First-principles data

Formula, Space group, Case, Functional, Remark, Result, experiment
YScTi2O7, "C2, no. 5", "ε = +2% along [100], all other strain components zero", GGA-PBEsol, -, mean distance to the nearest neighbour 1.895 Å; shortest distance from Sc to its first shell of neighbours 2.095 Å; longest distance from Sc to its first shell of neighbours 2.205 Å, -
YGa2AlN4, "P-42m, no. 111", -, SevenNet-l3i5 (machine-learned potential), -, energy of formation -0.8 eV per atom, -
SiO2, Pna21, -, GGA-PBE, -, volume 16 Å³ per atom, SiO2 (P3221): volume = 12.55 Å³/atom (diffraction)
NiAg3In8, "C2, no. 5", [001] axis strained uniaxially by -1%, GGA-PBEsol, -, lattice constant a 8.749 Å; lattice constant b 6.775 Å; lattice constant c 8.584 Å; density 8.683 g/cm³; mean distance to the nearest neighbour 2.778 Å; shortest distance from In to its first shell of neighbours 2.720 Å, -
PtIr2NiSi4, "Pm, no. 6", -, PET-OMat-S (machine-learned potential), -, volume 14 Å³ per atom, -
MoSSe, -, "freestanding sheet, both in-plane lattice constants changed by +3%", GGA-PBEsol, doubtful, electron affinity 4.2 eV, -
YAlO3, "R-3, no. 148", P = 4.5 GPa, GGA-PBEsol, -, hole mass (harmonic mean over directions) 1.583 m_e, -
ordered In1.5Al0.5O3, "R3, no. 146", "+1.5% (11-20) biaxial strain, out-of-plane dimension fixed", r2SCAN meta-GGA, -, "energy relative to the unstrained cell 5.733 meV/atom; mean in-plane stress, positive in tension 5.712 GPa", -